TiNb2Ga3 [Cmmm] was studied in r²SCAN+D3(BJ), where its V/N equals 16 A^3/atom.
Within MACE-MPA-0 (machine-learned potential), Lu2AlNbO7 [Cm] (-0.8% biaxial strain in the (001) plane) is found to have a V/N of 14 A^3/atom.
TiSnS2Se2 [Cm] (-2.4% uniaxial strain along [010]) was studied in rev-vdW-DF2, where its V/N equals 23 A^3/atom.
Within rMS-RPBEl, InSn3 [I-42d] is found to have a V/N of 27 A^3/atom.
Within CHGNet 0.3.0 (machine-learned potential), In5CN4 [I4/m] (+1.5% biaxial strain in the (110) plane) is found to have a V/N of 14 A^3/atom.
Within DFT (LDA), Nb6FePd [Pm-3] is found to have a V/N of 16 A^3/atom.
Au2GaTe3 [Cc] was studied in N12, where its V/N equals 30 A^3/atom.
Within PET-OMAD-S (machine-learned potential), AlAu3O6 [C2/m] is found to have a V/N of 12 A^3/atom.
SbSe2 [C2/m] (started as C2/m) was studied in rev-vdW-DF2, where its V/N equals 27 A^3/atom.
InS [F-43m] (at 1.5 GPa) was studied in SCAN, where its V/N equals 29 A^3/atom. Measurements on InS (Pnnm) at ambient pressure find a volume of 23.29 Å³/atom (diffraction).
Within DFT (r2SCAN), CsCr5Se8 [C2/m] (at 0.5 GPa) is found to have a V/N of 22 A^3/atom.
Within hybrid DFT (HSE06), GeSe2 [I-42d] (-0.5% biaxial strain in the (110) plane) is found to have a V/N of 29 A^3/atom.
Ti6CuP2 [P-62m] was studied in hybrid DFT (HSE06), where its V/N equals 15 A^3/atom.
Within DFT (PBEsol), W3CrMn8 [P3m1] is found to have a V/N of 12 A^3/atom.
V2FeIr9 [P4/mmm] was studied in DFT (PBEsol) (remark: not the ground state), where its V/N equals 14 A^3/atom.
Fe7Ir [I4/mmm] was studied in SevenNet-0 (machine-learned potential), where its V/N equals 12 A^3/atom.